Compound  Space group  System  Method  Volume [A^3/atom]  measured
F4Pb  I4/mmm  +1% biaxial strain in the (001) plane  LDA  13  unstrained F4Pb (I4/mmm): volume = 14.48 Å³/atom (diffraction)